formula, space group, case, functional, remark, result, expt.
indium gallium aluminum arsenide (InGa3Al2As6), C2, "substitutional Tl impurity at the Ga site (site 1 of 2), on 1 of 12 sublattice sites", HSE, -, calculated largest energy gap near the Fermi level 1.470 eV; calculated highest occupied to lowest unoccupied eigenvalue gap 1.470 eV, -
tetragonal LaVO4, I41/amd, -, vdW-DF-cx, -, calculated largest energy gap near the Fermi level 3.050 eV; calculated highest occupied to lowest unoccupied eigenvalue gap 3.050 eV, "LaVO4 (monoclinic monazite, P21/c): band gap = 3.5 eV (powder)"
cesium gold cadmium selenide (CsAuCdSe2), C2/m, "neutral antisite Au on the Cd sublattice, 30 atoms/cell", GGA-PBEsol, -, calculated largest energy gap near the Fermi level 1.379 eV; calculated highest occupied to lowest unoccupied eigenvalue gap 0.000 eV, -
Ag2Ga2SeTe3, C2, "substitutional P impurity at the Te site (site 2 of 2), on 1 of 12 sublattice sites", GGA-PBEsol, -, calculated largest energy gap near the Fermi level 0.278 eV; calculated highest occupied to lowest unoccupied eigenvalue gap 0.000 eV, -
SrCu2O2, I41/amd, "Ca substituting for Sr, 1 in 6", r²SCAN, -, calculated largest energy gap near the Fermi level 2.037 eV; calculated highest occupied to lowest unoccupied eigenvalue gap 2.037 eV, "undoped SrCu2O2 (tetragonal, I41/amd): optical gap = 3.3 eV (direct, approximate)"
Ba2CaB2S6, C2/m, -, M11, -, calculated largest energy gap near the Fermi level 7.677 eV; calculated highest occupied to lowest unoccupied eigenvalue gap 7.677 eV, -
ordered Hf0.25Ti0.75O2, Cm, "substitutional Ta impurity at the Ti site (site 2 of 3), on 1 of 9 sublattice sites", HSE, -, calculated largest energy gap near the Fermi level 3.778 eV; calculated highest occupied to lowest unoccupied eigenvalue gap 0.000 eV, -
MgSnPAs, I212121, -, HSE, -, calculated largest energy gap near the Fermi level 1.754 eV; calculated highest occupied to lowest unoccupied eigenvalue gap 1.754 eV, -
In3Al3PSb5, P3m1, -, r2SCAN0, -, calculated largest energy gap near the Fermi level 1.155 eV; calculated highest occupied to lowest unoccupied eigenvalue gap 1.155 eV, -
scandium indium sulfide (ScIn3S6), P21/m, -, HISS, -, calculated largest energy gap near the Fermi level 2.533 eV; calculated highest occupied to lowest unoccupied eigenvalue gap 2.533 eV, -
CdPSe2S, -, "substitutional Br impurity at the Se site in a sheet, on 1 of 12 sublattice sites", HSE, -, calculated largest energy gap near the Fermi level 1.539 eV; calculated highest occupied to lowest unoccupied eigenvalue gap 0.000 eV, -
CdPo, F-43m, -, HSE, -, calculated largest energy gap near the Fermi level 0.209 eV; calculated highest occupied to lowest unoccupied eigenvalue gap 0.209 eV, -
CuAsSe2, Pnma, -, HSEsol, -, calculated largest energy gap near the Fermi level 0.847 eV; calculated highest occupied to lowest unoccupied eigenvalue gap 0.847 eV, -
zinc-blende InN, -, "substitutional Pd impurity at the In site, on 1 of 16 sublattice sites", HSE12, -, calculated largest energy gap near the Fermi level 0.778 eV; calculated highest occupied to lowest unoccupied eigenvalue gap 0.778 eV; net spin magnetic moment per cell 3 μB; maximum spin magnetic moment on a single atom 1.324 μB, "undoped InN (zincblende, F-43m): band gap = 0.61 eV (direct)"
calcium aluminum oxide (CaAl2O4), P21/m, "substitutional Pb impurity at the Ca site, on 1 of 4 sublattice sites", DD-r2SCANH, -, calculated largest energy gap near the Fermi level 6.725 eV; calculated highest occupied to lowest unoccupied eigenvalue gap 6.725 eV, -
B1 MgO, -, -, RS-DDH, -, calculated largest energy gap near the Fermi level 7.883 eV; calculated highest occupied to lowest unoccupied eigenvalue gap 7.883 eV, band gap = 7.8 eV
SnHfSi2O7, C2, "substitutional Ge impurity at the Si site, doped with 25% germanium", PBE0, "doubtful: the cells may differ in a second way, such as a distortion that only some of them made, so their differences needn't come from the stated change", calculated largest energy gap near the Fermi level 4.877 eV; calculated highest occupied to lowest unoccupied eigenvalue gap 4.877 eV, -
Ba2SrNBi, P2/m, "substitutional As impurity at the Bi site, on 1 of 6 sublattice sites", B3LYP, -, calculated largest energy gap near the Fermi level 0.872 eV; calculated highest occupied to lowest unoccupied eigenvalue gap 0.872 eV, -
wurtzite ZnS, P63mc, "substitutional Cr impurity at the Zn site, doped with 5.56% chromium", GGA-PBEsol, -, calculated largest energy gap near the Fermi level 0.887 eV; calculated highest occupied to lowest unoccupied eigenvalue gap 0.000 eV, "undoped ZnS (2H, P63mc): band gap = 3.91 eV (2 K, gap at Gamma)"
reidite (ZrSiO4), I41/a, "substitutional Zn impurity at the Si site, on 1 of 8 sublattice sites", DD-RSH-CAM, -, calculated largest energy gap near the Fermi level 4.772 eV; net spin magnetic moment per cell 2 μB; maximum spin magnetic moment on a single atom 0.428 μB, "undoped ZrSiO4 (body-centred tetragonal, I41/amd): band gap = 6.5 eV (approximate)"
tin zinc sulfide (SnZnS2), P63mc, -, DD-r2SCANH, -, calculated largest energy gap near the Fermi level 1.230 eV; calculated highest occupied to lowest unoccupied eigenvalue gap 1.230 eV, -
SrBeSbH, P3m1, "substitutional As impurity at the Sb site, on 1 of 9 sublattice sites", r2SCAN-L, -, calculated largest energy gap near the Fermi level 1.690 eV; calculated highest occupied to lowest unoccupied eigenvalue gap 1.690 eV, -
BaMnCO3F2, P63/m, -, DD-r2SCANH, -, calculated largest energy gap near the Fermi level 7.636 eV; calculated highest occupied to lowest unoccupied eigenvalue gap 7.636 eV; maximum spin magnetic moment on a single atom 4.414 μB, -
cubic Hf3N4, -, "substitutional Mo impurity at the Hf site, on 1 of 12 sublattice sites", HSE, doubtful, calculated largest energy gap near the Fermi level 0.763 eV, "undoped Hf3N4 (cubic Th3P4 type, I-43d): band gap = 1.8 eV (nearly direct; spectroscopy combined with theory, soft X-ray spectroscopy)"